| compound | space group | system | functional | remark | highest-frequency Γ mode without LO–TO splitting [cm^-1] | expt. |
|---|---|---|---|---|---|---|
| AuPdSr$_{2}$N | P4/mmm, No. 123 | - | PET-MAD-S 1.6 (machine-learned potential) | without LO-TO splitting | 675 | - |
| zinc monoxide (ZnO) | - | uniaxial ε_[1-100] = +1%, ε$_{⊥}$ = 0 | PBEsol | without LO-TO splitting | 522 | unstrained ZnO (P63mc): highest zone-centre phonon 551.7 cm⁻¹ (single crystal, 10 K, inelastic neutron scattering) |